Simulation summary

monoclinic Li$_3$LuCl$_6$ (space group C2) by r2SCAN meta-GGA -> crystal density 3.13 g/cm³, formation energy with respect to competing phases 4 meV per atom, E$_{coh}$ 3.95 eV per atom
orthorhombic CuInTeS(110) slab (space group I2$_1$2$_1$2$_1$) by r2SCAN+rVV10 -> E$_{vac}$ − E$_{VBM}$ (semilocal DFT) 4.99 eV, EA (semi-local DFT) 4.58 eV
orthorhombic La$_3$HgO$_2$ (space group Immm) by r2SCAN meta-GGA -> formation energy per atom -2.22 eV per atom
rhombohedral Ba$_2$SrTeO$_6$ (space group R$\bar{3}$) by HSEsol -> magnetization M 0.00 μB per atom
CeRu2B (space group Pnma) by r2SCAN meta-GGA -> mean atomic volume 15.2 Å³/atom
rhombohedral K$_2$Ni$_3$F$_8$ (space group R$\bar{3}$m) by r2SCAN+U -> bulk elastic modulus 52 GPa
orthorhombic CuSbSe (space group Pnma) by r2SCAN meta-GGA -> bulk elastic modulus 58 GPa
monoclinic CaSi$_7$N$_{10}$(100) slab (space group Pc) by r2SCAN meta-GGA (remark: may be polar) -> E$_{surf}$ 2.16 J/m^2
triclinic ReZn$_{15}$Sn$_{16}$Sb$_{16}$P$_{16}$ (space group P1) by r2SCAN+rVV10 -> formation energy per atom -0.11 eV per atom
orthorhombic K$_2$S$_3$ (space group Cmc2$_1$) by r2SCAN+rVV10 -> crystal density 2.20 g/cm³, formation energy with respect to competing phases -34 meV per atom, E$_{coh}$ 3.18 eV per atom [expt.: density = 2.102 g/cm³]
cubic CoAl$_2$(100) slab (space group Fd$\bar{3}$m), no spin by r2SCAN meta-GGA -> work function φ 4.40 eV
alpha-Nb$_2$C(011) slab (space group Pnma) by r2SCAN meta-GGA -> E$_{surf}$ 2.73 J/m^2
monoclinic LuTiTaO$_6$ (space group P2$_1$/c), neutral missing O atom (V$_{\mathrm{O}}$) by r2SCAN meta-GGA -> total magnetic moment difference (cell with one vacancy minus perfect cell) 2 μB
monoclinic K$_2$Pb$_2$Te$_3$(201) slab (space group C2/c) by r2SCAN+rVV10 -> E$_{surf}$ 0.29 J/m^2
monoclinic SrAl$_2$O$_4$(20$\bar{1}$) slab by r2SCAN meta-GGA -> E$_{surf}$ 1.45 J/m^2
orthorhombic Sc$_2$AlTe (space group Cmcm) by r2SCAN meta-GGA -> magnetization M 0.00 μB per atom
Zr2NbC3 (space group Pnma), (010) surface, slab: large by BEEF-vdW, on RPBE's structures -> BEEF-vdW adsorption energy of CO -0.981 eV
tetragonal Na$_2$SrNb$_2$O$_7$ (space group I4/mmm) by r2SCAN+rVV10 -> mean atomic volume 13.2 Å³/atom
orthorhombic Pt$_2$Al(013) slab (space group Pnma) by r2SCAN meta-GGA -> E$_{surf}$ 1.66 J/m^2
GaP(331) slab by r2SCAN meta-GGA (remark: may be polar) -> E$_{surf}$ 1.23 J/m^2 [expt.: GaP (zinc-blende, F-43m): surface energy = 1.9 J/m² ((110) face)]
trigonal ordered CdSe$_{0.5}$S$_{0.5}$ (space group P3m1) by HSE06+D3 -> mean atomic volume 26.1 Å³/atom
tetragonal ZrSiTe (space group P4/nmm) by r2SCAN+rVV10 -> mean atomic volume 22.3 Å³/atom [expt.: volume = 21.66 Å³/atom (295 K, diffraction)]
Sr2Mn2O5 (space group Pbam) by r2SCAN meta-GGA -> formation energy per atom -2.64 eV per atom
tetragonal Sc$_2$GeO$_2$(102) slab (space group I4/mmm) by r2SCAN meta-GGA (remark: perhaps lowered by a distortion) -> E$_{surf}$ 0.60 J/m^2
tetragonal TaNb$_4$Ni$_4$P$_4$ (space group I4/m) by r2SCAN meta-GGA -> bulk elastic modulus 231 GPa
tetragonal CoRu$_6$Ga (space group P4/mmm) by r2SCAN meta-GGA -> elongation of the crystal's equilibrium form 1, flatness of the equilibrium crystal shape 1.039, weighted surface energy γ̄ (Wulff shape) 2.17 J/m^2, formation energy at a particle size of 5 nm 0.353 eV per atom
orthorhombic YGa (space group Cmcm) by r2SCAN+rVV10 -> crystal density 5.57 g/cm³, formation energy with respect to competing phases -33 meV per atom, E$_{coh}$ 4.46 eV per atom, electronic DOS g(E$_F$) 0.53 per eV per atom
hcp Hf(11$\bar{2}$2) slab (space group P6$_3$/mmc) by r2SCAN+rVV10 -> E$_{surf}$ 2.40 J/m^2
tetragonal CuBe$_2$GaS$_4$(102) slab (space group I$\bar{4}$) by HSE06, as a correction to r2SCAN+rVV10 -> ionisation energy calculated with HSE06 6.45 eV, E$_{vac}$ − E$_{CBM}$ (HSE06, most stable face) 3.05 eV
tetragonal Zr$_2$CoCuSn$_2$ (space group P$\bar{4}$m2) by GGA-PBEsol -> mean atomic volume 18.9 Å³/atom
Ti4WIr3 (space group I4/mmm) by r2SCAN meta-GGA -> formation energy per atom -0.80 eV per atom
Gd3Al5O12 (space group Ia-3d) by PBEsol, at the ground state's structure -> predicted Ce³⁺ 5d level position below the host CBM 0.58 eV